Computed values

Compound	Space group	Case	Theory	Remark	Result	experiment
NaPt₃B	P6/mmm, No. 191	-	r²SCAN	-	unit-cell parameter a 5.552 Å; c-axis length 5.535 Å	a = 5.547, c = 5.504 Å (diffraction)
CsRbNa4B2O6	Pmm2	-	r²SCAN	doubtful: it includes the strain energy of another functional's geometry	energy of mixing ΔE_mix (reference states: CsNa₂BO₃ and RbNa₂BO₃, both in space group Pmmn) 1.533 meV/atom	-
HZO	P2₁/m, No. 11	(010) face, 5.4 Å thick	GGA-PBE	-	calculated min. direct gap 3.749 eV	-
InGaSe₂	P3m1, No. 156	atomically thin sheet, 4 layers thick	HSE06	doubtful	electron affinity 4.63 eV	-
LaBi2	Cmce	(110) surface, 9.2 Å film	PET-MAD-S 1.6 (machine-learned potential)	-	surface energy σ 0.82 J m-2	-
TiTa2NbAl12	Pmmm	neutral Al-on-Ta antisite, 32-atom cell	GGA-PBE	doubtful: the average over energy may be far from the value at the Fermi level itself, and can even change the other way	DOS within ~0.4 eV of E_F 0.307 states/eV per atom	-
CrCTe	Pmn2₁, No. 31	(100) face, 5.1 Å thick	AM05	doubtful: it includes the strain energy of another functional's geometry	surface energy σ 0.80 J m-2	-
Si₄Ge₃Sn	P3m1, No. 156	-	LDA	-	DOS within ~0.4 eV of E_F 0.113 states/eV per atom	-
GeSb₂Se₄	R3m, No. 160	atomically thin sheet, 1-layer	rev-vdW-DF2	-	E_f -0.20 eV atom⁻¹	-
K₂NbBiO₆	Fm3̄m, No. 225	Ta substituting for Nb (TaNb), 1 out of 4	PET-MAD-S 1.6 (machine-learned potential)	-	substitutional energy -0.78 eV	-
GeSi₄	Cm, No. 8	Bi substituting for Ge (BiGe) (site 2 of 2), 1 out of 6	vdW-DF-cx	doubtful: it includes the strain energy of another functional's geometry	substitutional energy 1.52 eV	-
Sc₂V	P6̄m2, No. 187	-	PET-OMat-S (machine-learned potential)	-	E_f 0.26 eV atom⁻¹	-